As measured, Sr2TiO4 (I4/mmm) has an optical gap of 3.46 eV (from a Tauc plot for an indirect gap, at an unstated temperature, by diffuse reflectance, on a powder). Ruddlesden-Popper Sr2TiO4 in I4/mmm was studied in DFT (PBE), where its theoretical energy gap equals 1.99 eV.
As measured, unstrained PtSn4 (orthorhombic PtSn4 type, Ccce) has a band gap of 0 eV (metallic, no gap). Within r2SCAN meta-GGA, PtSn₄ in Ccce (+1.5% biaxial strain in the (001) plane) is found to have a theoretical energy gap of 0.00 eV.